DFT results

Compound	Symmetry	Case	experimental value	Theory	Remark	Result
In6Al2Sb3As5	R3m	at 1 GPa	-	SOGGA	-	mean atomic volume 28 Å³ per atom
MnZn2WO6	P1	spins 120° spiral	-	GGA-PBEsol	-	largest single-site spin moment (m_max) 4.232 Bohr magnetons; ΔE vs. the calculation with initially parallel spins -26.94 meV per Mn atom
AgScF4	P4/mmm	-	-	GGA-PBEsol	-	formation energy -2.8 eV atom⁻¹
tetragonal intermetallic AuAg	I4₁/amd, No. 141	I41/amd before relaxation	-	EAM (force field)	-	shear modulus (VRH average) 34.00 GPa; aggregate Young's modulus Y (VRH) 94.33 GPa; single-crystal elastic constant C11 159.8 GPa; single-crystal elastic constant C12 123.8 GPa; single-crystal elastic constant C13 129.3 GPa; single-crystal elastic constant C33 171.2 GPa
cubic MnHg₃Se₄ (manganese mercury selenide)	P4̄3m, No. 215	ferromagnetic (001) planes stacked antiferromagnetically	-	HSE	doubtful: it includes the strain energy of another functional's geometry	energy referenced to the solution from a ferromagnetic initial guess 18.91 meV per Mn atom
C14H8N2	P21	at 1.5 GPa	C14H8N2 (P21): a = 3.78, b = 11.368, c = 12.089 Å (single crystal, 173 K, single-crystal diffraction, on the paper's own axes)	r²SCAN+D3(BJ)	doubtful: two programs disagree under rVV10	lattice parameter b 11.26 Å; dilatation ΔV/V -8.562 %
rhombohedral Bi₆O₈S	R3̄, No. 148	-	-	r²SCAN	-	average electron effective mass 0.42 m₀
orthorhombic C₅H₅BrClN	Pca2₁, No. 29	under 1.5 GPa pressure	-	r²SCAN	-	calculated band gap 3.0 eV
ScTaPt4Ga2	P-6m2	on the lattice of ScTaNi4Ga2	-	r²SCAN	-	near-Fermi-level density of states (DOS, window half-width ≈ 0.2 eV) 0.351 states/eV per atom
Ag4PdCu3	C2/m	-	-	EAM (force field)	-	bulk modulus B 124 GPa
trigonal PoSbBr	P3m1, No. 156	-	-	rev-vdW-DF2	doubtful: the gap is so narrow that the bands may be inverted	hole effective mass m_h* harmonically averaged over directions 0.130 m₀
cubic intermetallic Ta₂MoRe	Fm3̄m, No. 225	-	-	r²SCAN	-	near-Fermi-level density of states (DOS, window half-width ≈ 0.2 eV) 0.463 states/eV per atom; Fermi-surface average of v_F 7.205 10⁵ m/s; shear modulus (VRH average) 122.5 GPa; aggregate Young's modulus Y (VRH) 319.6 GPa; single-crystal elastic constant C11 477.9 GPa; single-crystal elastic constant C12 170.2 GPa
trigonal Li₃AgLu₄S₈ (lithium silver lutetium sulfide)	P3̄m1, No. 164	-	-	DFT-LDA	-	average electron effective mass 0.36 m₀
monoclinic intermetallic Co₃CuNi₄	Cm, No. 8	biaxially strained by +3% in the (001) plane	-	r²SCAN	-	near-Fermi-level density of states (DOS, window half-width ≈ 0.2 eV) 0.956 states/eV per atom; spin polarisation of the electronic states near the Fermi level -69.80 %; largest single-site spin moment (m_max) 2.034 Bohr magnetons; strain energy per atom 24.26 meV/atom; mean biaxial stress (tension positive) 11.20 GPa
anatase-type ZrO₂	-	-	ZrO2 (monoclinic, P21/c): smallest direct gap = 5.3 eV (electron energy loss spectroscopy)	PBEsol+SOC	-	calculated minimum direct energy gap 4.075 eV
trigonal Ga₄AlBP₆	P3m1, No. 156	-	-	r²SCAN0	-	calculated minimum direct energy gap 2.419 eV
tetragonal intermetallic AuIn₃Bi₃	I4mm, No. 107	-	-	vdW-DF2	doubtful	near-Fermi-level density of states (DOS, window half-width ≈ 0.2 eV) 0.473 states/eV per atom
ilmenite-type MnGeO₃	-	-	MnGeO3 (Pbca): volume = 12.07 Å³/atom (diffraction)	GGA-PBEsol	-	mean atomic volume 10 Å³ per atom
monoclinic intermetallic TiNiAl₆	C2, No. 5	-	-	WC	-	near-Fermi-level density of states (DOS, window half-width ≈ 0.4 eV) 0.416 states/eV per atom
hexagonal intermetallic FeCoPt	P6₃/mmc, No. 194	-	-	MACE-MPA-0 (machine-learned potential)	-	mean atomic volume 13 Å³ per atom
monoclinic intermetallic Pd₃Co₂In₂	C2/m, No. 12	-	-	GGA-PBEsol	-	near-Fermi-level density of states (DOS, window half-width ≈ 0.2 eV) 0.875 states/eV per atom; spin polarisation of the electronic states near the Fermi level -51.35 %; largest single-site spin moment (m_max) 1.540 Bohr magnetons
monoclinic LiAlSiGeO₆	P2, No. 3	biaxially strained by +1% in the (010) plane	-	r²SCAN	-	average electron effective mass 0.52 m₀
NpSeO₅	-	two-dimensional (2D) nanosheet	-	r²SCAN	-	CBM depth below vacuum 5.9 eV
rhombohedral SrCrF₆ (strontium chromium fluoride)	R3̄m, No. 166	-	-	MACE-MPA-0 (machine-learned potential)	-	single-crystal elastic constant C11 66.69 GPa; single-crystal elastic constant C12 56.38 GPa; single-crystal elastic constant C13 32.49 GPa; single-crystal elastic constant C33 97.40 GPa; single-crystal elastic constant C44 18.60 GPa
trigonal CsKGe₂As₂	P3m1, No. 156	-	-	GGA-PBEsol	-	formation energy -0.3 eV atom⁻¹
trigonal MoW₃S₃Se₅	P3m1, No. 156	-	-	MACE-MPA-0 (machine-learned potential)	doubtful: it includes the strain energy of another functional's geometry	formation energy -0.6 eV atom⁻¹
triclinic CuFeCl₃Br	P1, No. 1	-	-	HSE	doubtful	average electron effective mass 7.31 m₀
monoclinic TiHf₂S₅Se	Cm, No. 8	-	-	HSE06+D3	doubtful	average electron effective mass 0.61 m₀
rhombohedral intermetallic Ta₂V₃W	R3̄m, No. 166	biaxially strained by -1% in the (112̄0) plane	-	DFT-LDA	doubtful: the average over energy may be far from the value at the Fermi level itself, and can even change the other way	near-Fermi-level density of states (DOS, window half-width ≈ 0.2 eV) 0.564 states/eV per atom
VZrS2Se2	C2/m	-	-	PBEsol+SOC	-	magnetic moment 0.2 μ_B/atom
trigonal Pb₂Zn₄SSe₅	P3m1, No. 156	-	-	r²SCAN	-	average electron effective mass 1.17 m₀
orthorhombic intermetallic FePtPd₃Ni₃	Pmm2, No. 25	-	-	PBEsol+DMFT	-	largest long-lived d-shell local moment in the paramagnetic state 2.885 Bohr magnetons; instantaneous d-shell moment (maximum over sites) 3.017 Bohr magnetons